First-principles data

formula  symmetry  case  method  remark  result  experiment
EuTiO3  Pm-3m  +1.2% biaxial strain in the (110) plane  SevenNet-0 (machine-learned potential)  -  volume 12.4 Å³ per atom  unstrained EuTiO3 (Pm-3m): volume = 11.91 Å³/atom (diffraction)
Nb1 O4 Y1  P21, No. 4  -  rev-vdW-DF2  -  directionally averaged hole effective mass (harmonic mean) 1.752 mₑ  -
Fe2 Mn1  P-3m1, No. 164  +1.5% biaxial strain in the (0001) plane  revTPSS  -  net magnetization 1.78 μB/atom  -
Mn3Ni2AgP3  Amm2  -1.6% biaxial strain in the (001) plane  PBEsol  -  volume 11.9 Å³ per atom  -
Se4 Sn1 Zr1  Imma, No. 74  -  PBEsol  -  average DOS within approximately ±0.4 eV of the Fermi level 0.294 states/eV per atom  -
B2 NiAl  -  -  PBE  -  average DOS within approximately ±0.2 eV of the Fermi level 0.417 states/eV per atom; ⟨v_F⟩ 7.297 10⁵ m/s  -
anti-Ruddlesden–Popper Ca4As2O  I4/mmm, No. 139  +1% uniaxial strain along [001]  PBE+D3  -  directionally averaged hole effective mass (harmonic mean) 0.336 mₑ  -
As1 Cl1 In1 Tl1  Fmmm, No. 69  -  PET-OMat-S (machine-learned potential)  -  E_form -0.45 eV/atom  -
Cl1 Li1  I4/mmm, No. 139  -  vdW-DF  -  E_form -2.03 eV/atom  Cl1 Li1 (NaCl structure, Fm-3m): formation enthalpy = -96 kcal/mol (298 K)
Hf2 S1 Se3  C2, No. 5  -  LAK  -  electron band mass 1.10 mₑ  -
In1 Ni2 Sb1  Pmma, No. 51  -2% uniaxial strain along [001]  PET-OMat-S (machine-learned potential)  -  ΔE vs. the undeformed cell 1.749 meV/atom; uniaxial stress σ (positive in tension) -1.580 GPa  -
Al1 As1 In2 Sb2  P3m1, No. 156  -0.8% biaxial strain in the (0001) plane  PBEsol  -  lattice parameter along the a axis 4.378 Å; length of lattice vector c 10.93 Å; density 5.264 g cm⁻³; mean distance to the closest neighbouring atom 2.672 Å; minimum first-shell coordination distance d_min of As 2.608 Å; longest As bond length in the first coordination shell 2.645 Å  -
TaWNi6  P-6m2  -  r²SCAN  -  average DOS within approximately ±0.2 eV of the Fermi level 0.583 states/eV per atom  -
Ge2SbInTe5  P3m1  -  rev-vdW-DF2  -  volume 29.6 Å³ per atom  -
Al6 Cu1 Ru1  P-6m2, No. 187  -  LDA  -  average DOS within approximately ±0.2 eV of the Fermi level 0.371 states/eV per atom  -
Fe1 Ir2 Ni1  P-6m2, No. 187  -  PBEsol  -  (ρλ)_avg over directions 6.446 10⁻¹⁶ Ω m²; product of resistivity and electron mean free path in the ab plane 6.008 10⁻¹⁶ Ω m²; ρλ along the c-axis 7.546 10⁻¹⁶ Ω m²  -
Ge1 I1 Sc1 Se2  I-4m2, No. 119  -  MACE-MPA-0 (machine-learned potential)  -  E_form -0.83 eV/atom  -
Al3 As2 P1  P63mc, No. 186  -  PET-OMat-S+D3(BJ) (machine-learned potential)  without LO-TO splitting  highest optical phonon frequency at Γ 457 cm-1  -
antifluorite Na2Se  -  -  GW (G₀W₀@PBE)  -  calculated smallest direct gap 3.535 eV  -
Ge2 Pb1 Se3  P-3m1, No. 164  +0.8% biaxial strain in the (0001) plane  MACE-MPA-0 (machine-learned potential)  -  volume 25.2 Å³ per atom  -
Cs2 F6 Fe1 Na1  Fm-3m, No. 225  -  PET-OMat-S (machine-learned potential)  -  volume 17.5 Å³ per atom  volume = 16.68 Å³/atom (diffraction)
Cd4 Se1 Te3  P-43m, No. 215  -3% biaxial strain in the (111) plane  LDA  -  volume 30.5 Å³ per atom  -
Al1 La1 O3  Imma, No. 74  +2% uniaxial strain along [001], other dimensions held  PBEsol  -  electron band mass 0.67 mₑ  -
hcp Os  -  -  PBEsol  -  volume 13.9 Å³ per atom  volume = 13.98 Å³/atom (diffraction)
Ba3 O7 V2  I4/mmm, No. 139  -  HSE06  -  net magnetization 0.17 μB/atom  -
Ga2AlP2Sb  I-4m2  -  PBE+D3(BJ)+SOC  -  calculated VBM–CBM gap 0.31 eV  -
Hf2Rh  I4/mcm  +2% biaxial strain in the (100) plane  AM05  -  average DOS within approximately ±0.2 eV of the Fermi level 1.052 states/eV per atom  -
Al2 As1 Sb1  Pmn21, No. 31  -3% uniaxial strain along [010]  PBEsol  doubtful  mean clamped-ion dielectric constant 11.12; isotropically averaged refractive index n(λ → ∞) 3.335  -
Sn  Pm-3m  at 1 GPa  PBE  doubtful  average DOS within approximately ±0.2 eV of the Fermi level 0.588 states/eV per atom; ⟨v_F⟩ 13.18 10⁵ m/s  -
Ca1 Cd1 F4  P4/mmm, No. 123  +1.6% biaxial strain in the (100) plane, other dimensions held  revPBE  -  calculated smallest direct gap 4.306 eV  -
RbVO2  P4/mmm  on the lattice of KVO2  SCAN  -  net magnetization 0.50 μB/atom  -
magnetite (Fe3O4)  -  -2.4% uniaxial strain along [111]  CHGNet 0.3.0 (machine-learned potential)  not the ground state  ΔE vs. the undeformed cell 0.476 meV/atom; uniaxial stress σ (positive in tension) -3.390 GPa  -